Computed values

Within PBEsol on r²SCAN+rVV10 geometries, an isolated slab with 5 metal-atom layers built from bulk non-polar Pbcn Hf₀.₅Zr₀.₅O₂ in the (001) orientation (indexed on a 5.0 × 5.7 × 5.2 Å cell, Hf and Zr in alternate planes, bare) (remark: not checked against measurements) is found to have a surface energy (mean of both faces) of 1.6 J/m2, an energy relative to the bulk monoclinic (P21/c) phase of 712.3 meV per cation, an energy of the crystal that it was cut from relative to the bulk monoclinic (P21/c) phase of 146.6 meV per cation and a magnitude of the difference between its faces' vacuum levels of 0.00 eV.
Within r²SCAN on r²SCAN+rVV10 geometries, a free-standing (010) film of 6 cation layers cut from monoclinic (P21/c) ZrO2 (at -3% biaxial strain, bare) (remark: not checked against measurements) is found to have a surface energy (mean of both faces, relative to the equally strained crystal) of 1.4 J/m2, an energy relative to the bulk monoclinic (P21/c) phase without strain of 432.3 meV per cation, an energy of the equally strained crystal that it was cut from relative to the bulk monoclinic (P21/c) phase without strain of 63.2 meV per cation and a magnitude of the difference between its faces' vacuum levels of 0.00 eV.
Within LDA on r²SCAN+rVV10 geometries, an isolated slab with 5 metal-atom layers built from bulk non-polar Pbcn HfO₂ in the (111) orientation (indexed on a 4.9 × 5.7 × 5.2 Å cell, with 2 × (O replaced by 2 F) on each face per 48 Å² cell) (remark: not checked against measurements) is found to have a surface energy (mean of both faces, relative to the crystal and free HF and H2O at 0 K) of -0.1 J/m2, an energy relative to the bulk monoclinic (P21/c) phase and free HF and H2O at 0 K of 141.6 meV per cation, an energy of the crystal that it was cut from relative to the bulk monoclinic (P21/c) phase of 184.9 meV per cation, an energy change from the bare film (per O replaced by 2 F, taking up HF and giving off H2O, negative if favorable) of -2.576 eV and a magnitude of the difference between its faces' vacuum levels of 0.00 eV.
Within LDA on r²SCAN+rVV10 geometries, a free-standing brookite TiO₂(001) slab with 6 cation layers (indexed on a 9.2 × 5.4 × 5.1 Å cell, bare) (remark: not checked against measurements) is found to have a surface energy (mean of both faces) of 1.3 J/m2 and a magnitude of the difference between its faces' vacuum levels of 0.00 eV.
the (701) Mo surface [Im3̄m, #229] (unreconstructed, vicinal to (100)) was studied in DFT (PBEsol) (remark: not checked against measurements), where its surface energy equals 3.6 J/m2. Experiment gives Mo (Im-3m) a mean surface energy of 3 J/m².
Within r²SCAN+rVV10//rev-vdW-DF2, the (100) Ni₂Si surface [Pnma, #62] (outer planes as cut: Si/Si/Ni/Ni at depths of 0.0/0.4/0.6/1.2 Å, axes: 5.0 × 3.7 × 7.0 Å) (remark: not checked against measurements) is found to have a surface energy (at mid-range chemical potentials) of 2.5 J/m2.
Within r²SCAN+rVV10, an unsupported w-ZnO(112̄0) film (P6_3mc, 11 cation layers) (bare) (remark: not checked against measurements) is found to have a surface energy (mean of both faces) of 1.4 J/m2, an energy relative to the bulk wurtzite (P63mc) phase of 222.9 meV per cation and a magnitude of the difference between its faces' vacuum levels of 0.00 eV.
a free-standing (110) film of 3 cation layers cut from rutile (P42/mnm) GeO2 (bare) was studied in HSE06 on r²SCAN+rVV10 geometries (remark: not checked against measurements), where its surface energy (mean of both faces) equals 1.1 J/m2, its energy relative to the bulk rutile (P42/mnm) phase equals 425.2 meV per cation and its magnitude of the difference between its faces' vacuum levels equals 0.00 eV.
Within LDA on r²SCAN+rVV10 geometries, a free-standing β-Ga₂O₃ (100) slab (C2/m phase) with 6 cation layers (indexed on a 12.2 × 3.0 × 5.8 Å cell, 2×1 cell, with 1 × (3 O replaced by 2 N) on each face per 35 Å² cell) (remark: not checked against measurements) is found to have a surface energy (mean of both faces, relative to the crystal and free NH3 and H2O at 0 K) of 2.8 J/m2, an energy relative to the bulk β (C2/m) phase and free NH3 and H2O at 0 K of 508.8 meV per cation, an energy change from the bare film (per 3 O replaced by 2 N, taking up NH3 and giving off H2O, negative if favorable) of 4.397 eV and a magnitude of the difference between its faces' vacuum levels of 0.00 eV.
Within RPBE//rev-vdW-DF2, the (221) NiSi₂ surface [Fm3̄m, #225] (outer planes as cut: Ni/Si2/Ni/Si2 at depths of 0.0/0.5/0.9/1.4 Å) (remark: not checked against measurements) is found to have a surface energy (at mid-range chemical potentials) of 1.1 J/m2.
the (557) Ag surface [Fm3̄m, #225] (unreconstructed, vicinal to (111)) was studied in DFT (PBEsol) (remark: not checked against measurements), where its surface energy equals 1.1 J/m2. In experiments on Ag (Fm-3m), the mean surface energy is 1.12 J/m² (at the melting point).
Within r²SCAN+rVV10//rev-vdW-DF2, the (210) surface of Mo3Al [Pm-3n] (outer planes as cut: Mo/Al/Mo/AlMo4 at depths of 0.0/0.6/1.1/1.7 Å) (remark: not checked against measurements) is found to have a surface energy (at mid-range chemical potentials) of 3.3 J/m2.
free-standing rs-MgO(100) (bulk space group Fm-3m, thickness of 8 cation layers) (2×2 cell, with 1 × (O replaced by 2 F) on each face per 35 Å² cell) was studied in r²SCAN on r²SCAN+rVV10 geometries (remark: not checked against measurements), where its surface energy (mean of both faces, relative to the crystal and free HF and H2O at 0 K) equals 0.5 J/m2, its energy relative to the bulk rock salt (Fm-3m) phase and free HF and H2O at 0 K equals 67.0 meV per cation, its energy change from the bare film (per O replaced by 2 F, taking up HF and giving off H2O, negative if favorable) equals -1.328 eV and its magnitude of the difference between its faces' vacuum levels equals 0.00 eV.